Simulation summary

According to vdW-DF-cx, ZrVSiGe in Pmm2, no. 25 ((001) biaxial strain, ε = -2.4%) has a volume of 16.0 Å³/atom.
At the PBE+SOC level, SrMoO3 (strontium molybdate(IV)) in Pm-3m, no. 221 (20 GPa) shows a density of states within about 0.2 eV of the Fermi level of 0.329 states/eV per atom.
According to GFN1-xTB (tight binding), the zinc cadmium gallium oxide ZnCdGa4O8 in F-43m, no. 216 ((001) biaxial strain, ε = -1.5%) has a volume of 11.8 Å³/atom.
According to PET-OMAD-S (machine-learned potential), Zr3Hf3N8 in Imm2 has a formation energy of -1.73 eV/atom.
According to r2SCAN, TiSi2GeO8 in P-1 (at 12 GPa) has a volume of 8.5 Å³/atom.
At the r2SCAN+D3(BJ) level, In2TeSe in R3m, no. 160 shows a hole mass (harmonic mean over directions) of 0.164 m_e.
According to WC, ZrNbCN in P4/mmm, no. 123 (under uniaxial strain of -1% in the [001] direction) has a volume of 11.5 Å³/atom.
At the PBEsol level, GeSc2Se2Te2 in Imm2, no. 44 shows a density of 5.374 g/cm³, a mean distance to the nearest neighbour of 2.697 Å, a lattice constant a of 5.604 Å, a lattice constant b of 5.694 Å, a lattice constant c of 11.15 Å and a mean distance from the Sc site to its first shell of neighbours of 2.785 Å.
At the PBEsol level, the Sc-Al compound ScAl2 in Fd-3m, no. 227 (at the lattice parameters of ScCo2) shows a Poisson's ratio (Hill average) of 0.255, a longitudinal speed of sound in a polycrystal of 10.79 km/s, a transverse speed of sound in a polycrystal of 6.194 km/s and an elastic Debye temperature of 872.1 K.
According to r2SCAN+rVV10, the niobium molybdenum rhenium sulfide NbMo2ReS8 in P3m1, no. 156 ((0001) biaxial strain, ε = -1.5%) (remark: doubtful) has a largest spin moment on one atom of 0.657 μB.
At the PBEsol level, the Ba-Pt-Cd compound BaPtCd in P-6m2, no. 187 shows an elastic constant C13 of 31.37 GPa, an elastic constant C33 of 51.30 GPa, an elastic constant C44 of 20.49 GPa, a Drude plasma energy (mean over directions) of 3.743 eV, a Drude plasma energy (in the basal plane) of 4.130 eV and a Drude plasma energy (along c) of 2.814 eV.
At the PBEsol level, a two-dimensional (2D) nanosheet of hafnium zirconium tin selenide HfZrSn2Se8 (uniaxial ε = +2.4% along the shortest lattice translation) shows a work function of 5.89 eV.
At the mBJ level, rhombohedral bismuth ferrite ((0001) biaxial strain, ε = +2.4%) shows a largest spin moment on one atom of 4.001 μB. As measured, unstrained BiFeO3 (rhombohedrally distorted perovskite, R3c) has an ordered moment of 4.11 μB (single crystal, for Fe).
According to LDA, a two-dimensional (2D) nanosheet of zirconium platinum selenide Zr2PtSe6 has a mean distance to the nearest neighbour of 2.555 Å, a height between the outermost atoms of 3.166 Å, a lattice constant a of 6.209 Å and a mean distance from the Pt site to its 6 nearest neighbours of 2.529 Å.
According to MACE-MPA-0 (machine-learned potential), BaMgAsCl in P4/nmm, no. 129 has a shear modulus (Hill average) of 6.46 GPa, a Young's modulus (Hill average) of 18.26 GPa, an elastic constant C11 of 40.39 GPa, an elastic constant C12 of 36.46 GPa, an elastic constant C13 of 20.75 GPa and an elastic constant C33 of 89.12 GPa.
According to r2SCAN, SnSi4Ge5 in I-4m2, no. 119 (remark: without LO-TO splitting) has a highest zone-center phonon frequency of 402 cm-1.
At the PET-OMat-S (machine-learned potential) level, Bi2SbTe3 in P3m1, no. 156 (remark: doubtful: it includes the strain energy of another functional's geometry) shows a formation energy of -0.14 eV/atom.
According to PBEsol, the Mn-Fe-Ni compound MnFe2Ni9 in P-3m1, no. 164 has a lattice constant a of 4.942 Å, a lattice constant c of 6.057 Å, a density of 9.007 g/cm³, a mean distance to the nearest neighbour of 2.461 Å, a shortest distance from Fe to its first shell of neighbours of 2.464 Å and a longest distance from Fe to its first shell of neighbours of 2.471 Å.
At the PBE level, the Co-Pd compound CoPd in C2/m, no. 12 ((100) biaxial strain, ε = +1%) shows a volume of 13.5 Å³/atom.
According to r2SCAN, Al2PAs in P3m1 (-0.75% biaxial strain in the (0001) plane) (remark: without LO-TO splitting) has a highest zone-center phonon frequency of 473 cm-1.
At the PET-MAD-S 1.6 (machine-learned potential) level, the hafnium tantalum niobium nitride HfTaNb2N4 in P3m1, no. 156 (remark: without LO-TO splitting) shows a highest zone-center phonon frequency of 724 cm-1.
At the PBEsol level, Pr2CuO4 in I4/mmm shows a volume of 12.8 Å³/atom. In experiments on it, the volume is 13.69 Å³/atom (diffraction).
At the PET-OMAD-S+D3(BJ) (machine-learned potential) level, the hafnium tin platinum sulfide Hf2SnPtS8 in P2/m, no. 10 shows a volume of 19.6 Å³/atom.
According to rSCAN, the strontium zirconium tin oxide Sr2ZrSnO6 in I4/m, no. 87 (remark: doubtful) has a hole mass (harmonic mean over directions) of 2.268 m_e.
At the PBEsol level, Ga3AlAs3Bi in Pm, no. 6 shows a volume of 24.9 Å³/atom.
At the PBEsol level, sphalerite-type cadmium telluride (4 GPa) (remark: doubtful) shows a static dielectric constant of 10.9. In experiments on CdTe (zincblende, F-43m) at ambient pressure, the static permittivity is 10.2 (300 K).
At the r2SCAN level, In2NAs in R3m, no. 160 shows a density of states within about 0.2 eV of the Fermi level of 0.174 states/eV per atom and a mean Fermi velocity of 3.701 10⁵ m/s.
According to LDA, Mo2SSe3 in P-3m1, no. 164 (P-3m1 ordered phase, 5% dissimilar pairs) (remark: doubtful: it includes the strain energy of another functional's geometry) has a formation energy of -0.78 eV/atom.
At the PBEsol level, the lanthanum scandium aluminum oxide La2ScAlO6 in I4/m, no. 87 ((001) biaxial strain, ε = +1.6%) shows a volume of 12.1 Å³/atom.
At the r2SCAN level, Bi2RuFeO6 in R3 shows a net magnetic moment of 0.49 μB/atom.
According to r2SCAN+D4, the bismuth aluminum oxide BiAlO3 in R3m, no. 160 (2.5 GPa) (remark: doubtful: it includes the strain energy of another functional's geometry) has an enthalpy relative to the R3c structure of 8.280 meV/atom.
At the GFN1-xTB (tight binding) level, wurtzite boron phosphide in P6_3mc, no. 186 shows a hole mass (harmonic mean over directions) of 0.293 m_e.